crystal  symmetry  case  method  remark  result  experiment
In$_2$NAs  Pmn2$_1$, orthorhombic  (100) surface plane, t$_{film}$ = 3.9 Å  DFT-HSE06  -  ionization potential (IP) 5.69 eV  -
La$_3$In  -  (111)-oriented slab, thickness: approx. 9 Å  DFT (LDA)  -  density of states within about 0.2 eV of the Fermi energy 1.313 states/eV per atom  -
Sr2PbO4-type cadmium orthostannate  -  (010) surface plane, t$_{film}$ = 5.0 Å  DFT (LDA)  -  conduction band minimum below the vacuum level 5.12 eV  -
TlSe-type thallium indium disulfide  I4/mcm, tetragonal  (100) surface plane, t$_{film}$ = 11.6 Å  HSE06@PBE  -  ionization potential (IP) 6.39 eV  -
V$_2$ZnAl  P4/mmm, tetragonal  (110) surface plane, t$_{film}$ = 7.3 Å  CHGNet 0.3.0 (machine-learned potential)  -  surface energy 1.19 J/m2  -
PtNiGe  Pmmn, orthorhombic  (100) surface plane, t$_{film}$ = 4.2 Å  DFT-PBEsol  doubtful  density of states within about 0.2 eV of the Fermi energy 0.612 states/eV per atom  -
ordered Ga$_{0.8}$Al$_{0.2}$P  R3m, rhombohedral  -  DFT-r2SCAN  doubtful: it includes the strain energy of another functional's geometry  formation enthalpy -0.56 eV/atom  -
TiTaSi$_2$  Immm, orthorhombic  $\mathrm{Sb_{Si}}$ defect, on 1 of 16 sublattice sites  DFT-PBE  -  energy of substitution 1.02 eV  -
BaPb$_2$Ti$_3$O$_9$  P3m1, trigonal  -  DFT-PBE  doubtful: the cell and its end members may not have kept one structure  E$_{mix}$ (ref. BaTiO$_3$ and PbTiO$_3$, both R3m) 2.559 meV per atom  -
WMoSTe$_3$  P3m1, trigonal  $\mathrm{Bi_{Te}}$ defect (site 1 of 3), on 1 of 12 sublattice sites  MACE-MPA-0 (machine-learned potential)  doubtful: it includes the strain energy of another functional's geometry  energy of substitution 1.00 eV  -
zirconium monosilicide  -  (010)-oriented slab, ~10 Å thick, outermost Zr replaced by Pt  DFT-HSE06  -  calculated bandgap energy 0.00 eV  -
MgBe$_3$O$_4$  P3m1, trigonal  -  SevenNet-l3i5 (machine-learned potential)  without LO-TO splitting  maximum zone-center phonon frequency (no LO-TO splitting) 1032 cm⁻¹  -
Sn3SeTe2  P-3m1  (11-20) surface, 6.7 Å film  DFT-PBEsol  -  work function 4.14 eV  -
Sr3HfTaNbO9  Amm2  -  MACE-MPA-0 (machine-learned potential)  -  cell volume per atom 13.8 A^3/atom  -
ordered Mg$_{0.25}$Zn$_{0.75}$O  Amm2, orthorhombic  (010) surface plane, t$_{film}$ = 7.9 Å  DFT-PBE  -  ionization potential (IP) 5.85 eV  -
zinc silicon nitride  R3m, rhombohedral  (11$\bar{2}$0) surface plane, t$_{film}$ = 6.1 Å  optB88-vdW  -  ionization potential (IP) 5.84 eV  -
Na3Li3Sb2  P3m1  (11-20) surface, 12.7 Å film  PBE+D3  -  calculated bandgap energy 0.76 eV  -
BaSrSnTiO$_6$  F$\bar{4}$3m, cubic  -  SevenNet-0+D3(BJ) (machine-learned potential)  -  formation enthalpy -2.80 eV/atom  -
PtGa  P213  -  DFT-r2SCAN  -  calculated bandgap energy 0.00 eV  band gap = 0 eV (B20, a metal, no gap)
NiCuIn  P3m1  (11-20) surface, 6.5 Å film  DFT-PBE  -  surface energy 0.98 J/m2  -
antifluorite magnesium plumbide  -  $\mathrm{In_{Mg}}$ defect, on 1 of 16 sublattice sites  r2SCAN+SOC  -  density of states within about 0.4 eV of the Fermi energy 0.162 states/eV per atom  -
Cd3ZnTe2S2  Cmm2  -  DFT-PBEsol  -  cell volume per atom 27.7 A^3/atom  -
PdNiSi$_2$  P2$_1$/m, monoclinic  (110) surface plane, t$_{film}$ = 8.6 Å  DFT-PBE  -  work function 4.57 eV  -
InAlO$_3$  P6$_3$/mmc, hexagonal  $\mathrm{Al_{i}}^{0}$ defect, simulation box of 30 atoms  DFT (LDA)  -  calculated widest gap in the density of states around E$_F$ 1.599 eV; calculated energy separation between the highest filled and lowest empty states 0.000 eV  -
AlIn$_3$Ga$_2$Se$_6$  -  2D sheet  PBE+D3  doubtful: it includes the strain energy of another functional's geometry  mixing energy relative to isostructural AlGa$_5$Se$_6$ and AlIn$_5$Se$_6$ sheets 4.383 meV per atom  -
KCaCO3F  P-6m2  (11-20) surface, 7.7 Å film  DFT (LDA)  -  ionization potential (IP) 5.79 eV  -
TiTaAl6  P4/mmm  Sn substituting for Al (next to 8 Al, 2 Ta and 2 Ti), 1 in 24  optB88-vdW  -  density of states within about 0.4 eV of the Fermi energy 0.282 states/eV per atom  -
ordered W$_{0.75}$Mo$_{0.25}$S$_2$  Imm2, orthorhombic  $\mathrm{Va_{S}}^{0}$ defect (site 4 of 4), simulation box of 24 atoms  PBE0@PBE  -  calculated widest gap in the density of states around E$_F$ 1.426 eV; calculated energy separation between the highest filled and lowest empty states 1.426 eV  W0.75Mo0.25S2 (alloy, P63/mmc): band gap = 2.27 eV (1 layer, 300 K, scanning tunnelling spectroscopy)
Sr2F3Cl  R3m  (11-20) surface, 6.3 Å film  PBEsol+D3(BJ)  -  ionization potential (IP) 5.81 eV  -
ordered WSe$_{1.5}$Te$_{0.5}$  P3m1, trigonal  $\mathrm{Va_{Te}}^{0}$ defect, 24-atom cell, chemical potentials of the pure elements  rev-vdW-DF2  -  formation energy 2.03 eV  -
Hf$_3$Rh$_3$SiGe$_2$  P$\bar{6}$, hexagonal  -  DFT (LDA)  -  density of states within about 0.4 eV of the Fermi energy 0.560 states/eV per atom  -
Zr$_3$SSe$_5$  Cm, monoclinic  -  PBE+D3(BJ)  -  avg. distance from Zr to its 6 NNs 2.664 Å  -